Computed values

- CdSnPAs (R3m): PET-OMat-S (machine-learned potential) (remark: without LO-TO splitting) highest optical phonon frequency at Γ 311 cm-1
- SrAgSeCl (P4/nmm): DFT (PBE) (remark: without LO-TO splitting) highest optical phonon frequency at Γ 241 cm-1
- As$_{2}$Te$_{2}$S (R3m): PBE+D3(BJ) (remark: without LO-TO splitting) highest optical phonon frequency at Γ 231 cm-1
- Mg$_{2}$ZrTiO$_{6}$ (I4mm): MACE-MPA-0 (machine-learned potential) (remark: without LO-TO splitting) highest optical phonon frequency at Γ 850 cm-1
- BiAlO$_{3}$ (P6$_{3}$/mmc), lattice parameters set to InAlO$_{3}$ values: DFT (PBEsol) (remark: without LO-TO splitting) highest optical phonon frequency at Γ 962 cm-1
- InGaSe$_{3}$ (P6$_{3}$/mmc): DFT (PBE) (remark: without LO-TO splitting) highest optical phonon frequency at Γ 244 cm-1
- Pd$_{6}$Ge$_{2}$Si (P$\bar{6}$): PET-OMat-S (machine-learned potential) (remark: without LO-TO splitting) highest optical phonon frequency at Γ 294 cm-1
- NbWCN (Pmm2), -4.5% biaxial (010) strain at constant perpendicular cell length: DFT (PBEsol) (remark: without LO-TO splitting) highest optical phonon frequency at Γ 778 cm-1
- ordered Hf$_{0.5}$Zr$_{0.5}$Se$_{2}$ (I$\bar{4}$m2), -3% strain applied along the [001] axis: DFT (PBEsol) (remark: without LO-TO splitting) highest optical phonon frequency at Γ 214 cm-1
- Ti$_{2}$NbN$_{3}$ (I4/mmm): PET-OMAD-S (machine-learned potential) (remark: without LO-TO splitting) highest optical phonon frequency at Γ 594 cm-1
- Ti$_{2}$NbVSi$_{4}$ (Pmm2): PET-OMat-S (machine-learned potential) (remark: without LO-TO splitting) highest optical phonon frequency at Γ 397 cm-1
- SrNi$_{2}$As$_{2}$ (I4/mmm), +3% biaxial (001) strain at constant perpendicular cell length: PET-MAD-S 1.6 (machine-learned potential) (remark: without LO-TO splitting) highest optical phonon frequency at Γ 216 cm-1
- NiCl$_{2}$, 2D slab: MACE-MPA-0+D3(BJ) (machine-learned potential) (remark: without LO-TO splitting) highest optical phonon frequency at Γ 272 cm-1
- ZnSiN$_{2}$ (P$\bar{6}$m2): PET-MAD-S 1.6 (machine-learned potential) (remark: without LO-TO splitting) highest optical phonon frequency at Γ 735 cm-1
- wurtzite GaAs (P63mc): MACE-MPA-0 (machine-learned potential) (remark: without LO-TO splitting) highest optical phonon frequency at Γ 245 cm-1; vs experiment: GaAs (P63mc): highest zone-centre phonon = 267 cm⁻¹ (nanostructure, Raman scattering at room temperature)
- SrAs$_{2}$O$_{6}$ (P$\bar{3}$1m), P = 4 GPa: PET-OMat-S (machine-learned potential) (remark: without LO-TO splitting) highest optical phonon frequency at Γ 730 cm-1
- GaBNAs (P$\bar{6}$m2), +2% strain applied along the [11$\bar{2}$0] axis: DFT-LDA (remark: without LO-TO splitting) highest optical phonon frequency at Γ 924 cm-1
- 4H-Ge (P6$_{3}$/mmc), +2.25% equibiaxial strain in (10$\bar{1}$0): MACE-MPA-0 (machine-learned potential) (remark: without LO-TO splitting) highest optical phonon frequency at Γ 265 cm-1; vs experiment: unstrained Ge (diamond, Fd-3m): highest zone-centre phonon = 300.7 cm⁻¹ (single crystal, 298 K, Raman scattering)
- CsGaF$_{4}$ (I$\bar{4}$m2): DFT (PBE) (remark: without LO-TO splitting) highest optical phonon frequency at Γ 589 cm-1
- InAlNSb (P$\bar{4}$m2): DFT (PBEsol) (remark: without LO-TO splitting) highest optical phonon frequency at Γ 569 cm-1
- Ag$_{2}$HfWS$_{6}$ (R3): MACE-MPA-0 (machine-learned potential) (remark: without LO-TO splitting) highest optical phonon frequency at Γ 409 cm-1
- ordered In$_{0.5}$Ga$_{0.5}$S, 2D slab, biaxially strained in plane by +1%: PET-MAD-S 1.6 (machine-learned potential) (remark: without LO-TO splitting) highest optical phonon frequency at Γ 325 cm-1
- TiGe$_{2}$O$_{6}$ (C2): MACE-MPA-0 (machine-learned potential) (remark: without LO-TO splitting) highest optical phonon frequency at Γ 862 cm-1
- Ag$_{3}$Au$_{3}$Sn$_{2}$ (Pm): SevenNet-0 (machine-learned potential) (remark: without LO-TO splitting) highest optical phonon frequency at Γ 132 cm-1
- YAl$_{2}$Si$_{2}$ (P$\bar{3}$m1), P = 4 GPa: DFT (PBEsol) (remark: without LO-TO splitting) highest optical phonon frequency at Γ 405 cm-1
- ordered HgI$_{0.25}$Cl$_{1.75}$ (Pm): DFT-LDA (remark: without LO-TO splitting) highest optical phonon frequency at Γ 301 cm-1
- VCoSi (F$\bar{4}$3m), -1% equibiaxial strain in (001): DFT (PBEsol) (remark: without LO-TO splitting) highest optical phonon frequency at Γ 384 cm-1
- ordered Mg$_{0.2}$Zn$_{0.8}$O (R3m): rigid-ion Morse (force field) (remark: without LO-TO splitting) highest optical phonon frequency at Γ 698 cm-1
- CsCl-type RuSi, +2% equibiaxial strain in (001): DFT (PBE) (remark: without LO-TO splitting) highest optical phonon frequency at Γ 201 cm-1
- Li$_{2}$PdO$_{2}$ (Immm), +1% equibiaxial strain in (100): RPBE (remark: without LO-TO splitting) highest optical phonon frequency at Γ 540 cm-1
- CdBe$_{3}$SSe$_{3}$ (R3m): DFT (PBEsol) (remark: without LO-TO splitting) highest optical phonon frequency at Γ 536 cm-1
- HfCoPtSi2 (Cmme): PET-OMat-S (machine-learned potential) (remark: without LO-TO splitting) highest optical phonon frequency at Γ 541 cm-1